Computed values

Calculations on Sr₄IrO₆ [R-3c, No. 167] with r²SCAN yield a volume per atom of 14.8 Å³/atom. Measurements on it find a volume of 14.79 Å³/atom (diffraction).